Computed values

[PET-OMat-S (machine-learned potential)] ScZnGaO4 (space group Imma): V/N = 12 A^3/atom
[DFT-r2SCAN] VS2 (space group Pa-3), using the MnS2 cell parameters: highest spin magnetic moment among all atomic sites = 2.265 Bohr magnetons
[BEEF-vdW] MgC2 (space group P4_2/mnm): computed minimum direct band gap = 3.124 eV
[DFT-PBEsol] Ti4Pt4Pb3Si (space group Amm2): V/N = 19 A^3/atom
[MACE-MPA-0 (machine-learned potential)] Ti3TaIn2 (space group P4/mmm), 7.5 GPa (remark: without LO-TO splitting): top zone-centre optical mode = 249 cm-1
[DFT-PBEsol] ordered MgS0.5Se0.25Te0.25 (space group R3m) (remark: doubtful): ε_s = 7
[HSE06+D3(BJ)] NbCdI4 (space group C2/m): electronic DOS in a window of about ±0.2 eV centered on the Fermi energy = 0.511 states/eV per atom
[DFT-HSE06] BSe (space group P6_3mc): electronic DOS in a window of about ±0.2 eV centered on the Fermi energy = 0.258 states/eV per atom, average electron speed at the Fermi level = 9.041 10⁵ m/s
[DFT-HSE06] Y3PdAg2 (space group P4/mmm): E_f = -0.6 eV/atom
[DFT-r2SCAN] Cu2ZnPbSe4 (space group I-4), 4 GPa: ΔV/V = -5.685 %
[HSEsol] Al3Ga2P3Se3 (space group Pmm2): reciprocal of the direction-averaged inverse hole effective mass = 0.716 mₑ, arithmetic mean of the Voigt and Reuss shear moduli = 34.71 GPa, E_Hill = 87.58 GPa, maximum phonon frequency at Γ (simulation cell) = 462.7 cm-1, enthalpy of mixing ΔH_mix from the Pmm2 end members Ga5P3Se3 and Al5P3Se3 = -8.349 meV atom⁻¹, Poisson's ratio (Hill) = 0.262
[DFT-HSE06] Y3Zn2CdIn6 (space group C2/m): electronic DOS in a window of about ±0.4 eV centered on the Fermi energy = 0.298 states/eV per atom
[LDA+U] GdGa3O6 (space group R3), [0001] axis strained uniaxially by +2.4%: highest spin magnetic moment among all atomic sites = 6.860 Bohr magnetons
[DFT-PBEsol] Cu2IrAg (space group P4/mmm): lowest q = 0 optical phonon frequency ν_opt (minus sign if imaginary) = 24.52 cm-1
[DFT-PBEsol] HfPd6Zn (space group P4/mmm) (remark: without LO-TO splitting): top zone-centre optical mode = 216 cm-1
[rVV10] B4PN3 (space group Imm2): V/N = 11 A^3/atom
[PBEsol+DMFT] RbFeIrAs2 (space group I-4m2): maximum PM-phase persistent d-shell moment = 0.929 Bohr magnetons, maximum instantaneous local moment of a d shell = 2.052 Bohr magnetons, quasiparticle mass renormalization = 1.861
[DFT-r2SCAN] SrCa2Al (space group P4/mmm): E_f = -0.1 eV/atom
[DFT-r2SCAN] LiSeO3F (space group C2/m) (remark: doubtful): reciprocal of the direction-averaged inverse hole effective mass = 6.669 mₑ
[DSH] ordered Ga0.5Al0.5BN2 (space group Pm), under biaxial strain of -1.5% in the (010) plane: computed minimum direct band gap = 6.247 eV
[DFT-PBEsol] SrLaPt4 (space group C2/m): V/N = 23 A^3/atom
[DFT-PBEsol] ordered Hg0.25Mg0.75Se0.25Te0.75 (space group P3m1): lowest q = 0 optical phonon frequency ν_opt (minus sign if imaginary) = 21.24 cm-1
[DFT-r2SCAN] CsZnSb (space group P6_3/mmc): mass per unit volume = 4.847 g/cc, average nearest-neighbor distance ⟨d_NN⟩ = 3.098 Å, cell parameter a = 4.565 Å, length of lattice vector c = 12.15 Å, average nearest-neighbor distance at the 12-coordinate Cs site = 4.022 Å [experiment: a = 4.559 Å (single crystal, 100 K, single-crystal X-ray diffraction)]
[DFT (LDA)] MgTiFe4 (space group F-43m) (remark: doubtful): total magnetic moment per atom = 0.9 μ_B/atom